Simulation summary

gamma-tin nitride | r²SCAN | calculated smallest direct band-gap energy Eg,dir 0.91 eV [expt.: band gap 1.55 eV (γ, spinel)]
L21 Fe2VSn | GGA-PBEsol | cell volume per atom 13.0 Å^3/atom [expt.: volume 13.23 Å³/atom (diffraction)]